First-principles data

K₂Li₂STe (Imma) by DFT-LDA → conduction-band effective mass 0.28 m0
HfPtSi (F-43m) by PET-OMat-S (machine-learned potential) → bulk modulus 178 GPa
Cd₂S₃Zn (Imm2) by DFT (PBEsol) (remark: without LO-TO splitting) → highest-frequency Γ mode without LO–TO splitting 316 cm⁻¹
Cu (Fm-3m) by DFT (PBE) → cell volume per atom 12 A^3/atom; vs experiment: volume 11.81 Å³/atom (diffraction)